First-principles data

- Pb4SeTe3 (Pm), neutral Se vacancy, 32-atom cell: r2SCAN avg. 1NN radial relaxation around the defect (+ outward, − inward) -0.095 Å, largest host-atom relaxation distance 0.399 Å
- Be1 Te8 Zn7 (Amm2), point defect Hg_Zn (site 1 of 4), substituted fraction x = 1/14: LDA computed largest Eg near the Fermi energy 1.090 eV, computed HOMO-LUMO gap 1.090 eV
- HSbS2 (P-1): PBEsol+D3(BJ) computed largest Eg near the Fermi energy 1.168 eV, computed HOMO-LUMO gap 1.168 eV
- Co1 Ge1 Mn2 (F-43m), point defect Pd_Ge, substituted fraction x = 1/8: PBEsol (remark: doubtful) energy of substitution 1.3 eV
- Co1 La6 Te2 (P31m), point defect Y_La (13-fold site), substituted fraction x = 1/18: r2SCAN+SOC density of states within about 0.4 eV of the Fermi energy 1.028 states/eV per atom
- copper indium telluride (I-42d), point defect Bi_Te, 5% Bi-doped: WC computed HOMO-LUMO gap 0.000 eV
- CaNiGa2 (Cmcm), (001) surface, 17.2 Å film: optPBE-vdW E_vac − EF 4.2 eV
- B6 V2 W1 (P6/mmm), point defect Ti_V, substituted fraction x = 1/6: PET-OMAD-S (machine-learned potential) energy of substitution -1.2 eV
- Ag1 Cd2 Ga1 Se4 (I-42m), point defect Sb_Se, substituted fraction x = 1/16: BEEF-vdW (remark: doubtful: the moment doesn't fit the electron count, so bands are partly filled on this k-mesh) total magnetic moment per cell 0.809 μB, max. atomic spin moment ms 0.169 μB
- La3YNi8 (Cm), neutral Ni vacancy (site 4 of 4), 36-atom cell, from the pure elements: r2SCAN E_f 1.6 eV
- Al2 Ga1 In1 N5 Sc1 (C222_1): HSE06 average volume per atom 12 Å³ per atom
- Au1 Cu1 In1 (I4mm), (100) slab, 8.5 Å thick: HSE06 (remark: doubtful) density of states within about 0.2 eV of the Fermi energy 0.284 states/eV per atom
- Cu8 Mg3 Sr1 (P3m1), point defect Cd_Mg (next to 12 Cu and 4 Mg), substituted fraction x = 1/9: PBEsol energy of substitution 0.3 eV
- lanthana (R-3c): HSE06 computed band gap 5.2 eV [expt.: La2O3 (P-3m1): band gap 5.5 eV (optical edge)]
- Au1 Rh4 Ti3 (R-3m): r2SCAN unit-cell edge length a 4.369 Å, length of lattice vector c 21.55 Å, density ρ 10.52 g/cm³, mean nearest-neighbour distance 2.560 Å, shortest interatomic distance 2.436 Å
- Pt2Al3 (P-3m1): HSE06 density of states within about 0.4 eV of the Fermi energy 0.157 states/eV per atom